Simulation summary

Crystal	Symmetry	Case	Method	Result	experimental value
Y₄SiSe₃	No. 139	neutral silicon monovacancy, 32-atom host supercell	AM05	DOS within ~0.4 eV of E_F 0.423 states/eV per atom	-
CoV	Pm-3m	-	optB88-vdW	DOS within ~0.2 eV of E_F 1.113 states/eV per atom; average v_F 2.578 10⁵ m/s; degree of spin polarisation around E_F 69.13 %; max. atomic spin moment m_s 1.145 μB	-
Cd3Hg2SeTe4	R3m	-	r²SCAN	cell parameter a 4.586 Å; c lattice constant 56.05 Å	-
Cu₃Pt₄W	No. 139	-	EAM (force field)	bulk modulus 206 GPa	-
Ba₂As	No. 139	-	GGA-PBEsol	volume 36 Å³/atom	volume = 38.07 Å³/atom (diffraction)
Cs2Sr2AsBi	P4mm	-	vdW-DF-cx	calculated maximum gap around the Fermi energy 0.876 eV; calculated energy separation between the highest filled and lowest empty states 0.876 eV	-
InZn₂AgSc₄	No. 166	-	M06-SX	DOS within ~0.4 eV of E_F 0.448 states/eV per atom	-
Ti₂PS₂	No. 166	-	LDA	DOS within ~0.2 eV of E_F 0.486 states/eV per atom	-